{"compound": "Pb₂TiSnO₆", "space_group": "I4mm", "method": "PBEsol", "volume [A^3/atom]": 12.9}
{"compound": "rock-salt LaAs", "experimental value": "volume = 29.09 Å³/atom (diffraction)", "method": "PBEsol", "volume [A^3/atom]": 28.6}
{"compound": "Na4CuPdF8", "space_group": "P-1", "system": "+1.6% biaxial strain in the (100) plane", "method": "MACE-MPA-0 (machine-learned potential)", "volume [A^3/atom]": 14.0}
{"compound": "Ge₅Si₇", "space_group": "P3m1", "system": "-0.5% biaxial strain in the (10-10) plane", "method": "Tersoff (force field)", "volume [A^3/atom]": 20.9}
{"compound": "YAl2N3", "space_group": "P-3m1", "method": "PBE", "volume [A^3/atom]": 10.5}
{"compound": "Sc₂InN₃", "space_group": "Immm", "method": "PBEsol", "volume [A^3/atom]": 11.7}
{"compound": "Cu3TaAs2I2", "space_group": "Cmm2", "system": "-1.5% biaxial strain in the (010) plane", "method": "PW91", "volume [A^3/atom]": 25.2}
{"compound": "ordered GaP₀.₅As₀.₅", "space_group": "Pmn2₁", "method": "PBEsol", "volume [A^3/atom]": 21.3}
{"compound": "HfCl₄", "space_group": "P2/c", "experimental value": "volume = 27.35 Å³/atom (diffraction)", "method": "PBE+D3(BJ)", "volume [A^3/atom]": 27.4}
{"compound": "CoNiB2", "space_group": "P21/m", "system": "-1.6% uniaxial strain along [001]", "method": "PET-OMAD-S (machine-learned potential)", "volume [A^3/atom]": 7.7}
{"compound": "CuAg2Sn", "space_group": "Fm-3m", "method": "rVV10", "volume [A^3/atom]": 18.3}
{"compound": "ordered W₀.₅Mo₀.₅Te₂", "space_group": "Cm", "method": "rev-vdW-DF2", "volume [A^3/atom]": 25.6}